SrB2S4 (space group I422) | r²SCAN | volume: 19.6 A^3/atom [experiment: SrB2S4 (R-3): volume 21.93 Å³/atom (diffraction)]
Li2CaO2 (space group P-3m1) | HSE | volume: 10.4 A^3/atom
Hf3NbPb2C2 (space group P3m1) | r²SCAN | volume: 17.6 A^3/atom
CaIrSi3 (space group I4mm) | r²SCAN | volume: 17.3 A^3/atom
Na2TmTl5 (space group P4/mmm) | r²SCAN | volume: 27.5 A^3/atom
HCl (space group P213) | r²SCAN+rVV10 | volume: 18.4 A^3/atom [experiment: HCl (Cmc21): volume 19.77 Å³/atom (diffraction)]
ScMo3C4 (space group Pm-3m) | r²SCAN | volume: 10.6 A^3/atom
TlPbTeI (space group Cmc21) | r²SCAN+rVV10 | volume: 36.3 A^3/atom
GaAl3O6 (space group R3) | r²SCAN | volume: 8.8 A^3/atom
CsCd2As2 (space group I4/mmm) | GGA-PBEsol | volume: 27.7 A^3/atom
LiCuSb (space group F-43m) | GGA-PBEsol | volume: 17.7 A^3/atom
LiMoAlSi (space group I-4m2) | r²SCAN | volume: 13.4 A^3/atom
LiMg4BiSb2 (space group R-3m) | r²SCAN | volume: 26.0 A^3/atom
CsHg2ScCl6 (space group C2/m) | r²SCAN+rVV10 | volume: 26.8 A^3/atom
ScInSi2Te6 (space group R3) | r²SCAN+rVV10 | volume: 31.1 A^3/atom
TaOs2Zn (space group Fm-3m) | r²SCAN | volume: 14.8 A^3/atom
TaGe (space group Pnma) | r²SCAN+rVV10 | volume: 16.4 A^3/atom
FeHfTe (space group F-43m) | r²SCAN | volume: 18.2 A^3/atom
Tl5SbO5 (space group Cmc21) | r²SCAN | volume: 20.4 A^3/atom [experiment: volume 19.52 Å³/atom (diffraction)]
CsGaCr2O8 (space group P-3m1) | r²SCAN | volume: 17.1 A^3/atom
KTl2BiCl6 (space group R-3) | r²SCAN+rVV10 | volume: 32.7 A^3/atom
Ti3Se3S (space group P63/m) | r²SCAN | volume: 20.7 A^3/atom
Pt3Cd (space group Cmmm) | r²SCAN | volume: 16.0 A^3/atom
NaPa3O8 (space group I4/mmm) | r²SCAN+rVV10 | volume: 12.7 A^3/atom